[r2SCAN] C15 Cr₂Ta: elastic constant (C11) = 350 GPa, elastic constant (C12) = 215 GPa, elastic constant (C44) = 96.2 GPa
[r2SCAN] trigonal Ga₂Ag₇ (space group P-31m): bulk modulus = 98 GPa
[r2SCAN] tetragonal NbYGe (space group P4/nmm): field gradient Vzz (Y) = -3.40 ×10²¹ V/m², field gradient's asymmetry (Y) = 0.00, field gradient Vzz (Nb) = 1.39 ×10²¹ V/m², field gradient's asymmetry (Nb) = 0.00, quadrupole coupling size (Nb) = 10.7 MHz, highest NQR line (Nb) = 1.79 MHz
[r2SCAN] trigonal SmCs₃Sb₂O₆ (space group P-3m1): formation energy = -2.12 eV per atom
[r²SCAN shifted to the HSE06 gap] monoclinic strontium dialuminate (space group C2/c): refractive index at long wavelengths = 1.60, electronic permittivity = 2.56, refractive index at 589 nm = 1.61, birefringence at long wavelengths = 0.020, birefringence at 589 nm = 0.020, Abbe number = 65 [measured: refractive index = 1.64 (at 589 nm, greatest principal value)]
[r2SCAN] orthorhombic InPt₂Sr₂ (space group Immm): states at the Fermi level per eV per atom of its element (Sr 4d) = 0.35, states at the Fermi level per eV per atom of its element (Pt 5d) = 0.25, states at the Fermi level per eV per atom of its element (In 5s) = 0.050, states at the Fermi level per eV per atom of its element (In 5p) = 0.91
[r²SCAN+U] CoTe2O5 (space group Pnma): distance to the next valence band of its spin = 0.00 eV
[r2SCAN] Sc6Ge2Se3S (space group C2/m): elastic constant (C11) = 185 GPa, elastic constant (C12) = 33.8 GPa, elastic constant (C13) = 36.2 GPa, elastic constant (C22) = 158 GPa, elastic constant (C23) = 66.6 GPa, elastic constant (C33) = 153 GPa
[r2SCAN] TiCoIrGa (space group F-43m): interband ε2 (3 eV) = 28, interband ε2 (5 eV) = 12
[r2SCAN] trigonal Ga₂Pd₂ScBa (space group P-3m1): reflectance (450 nm) = 47 %, reflectance (550 nm) = 45 %, reflectance (633 nm) = 60 %, reflectance (650 nm) = 61 %
[r²SCAN+rVV10] InTe (space group R3m): bulk modulus = 23 GPa [measured: InTe (I4/mcm): bulk modulus = 28.7 GPa (high-pressure diffraction)]
[r2SCAN] tetragonal GaZnLa₂ (space group P4/mmm): states at the Fermi level = 1.15 per eV per atom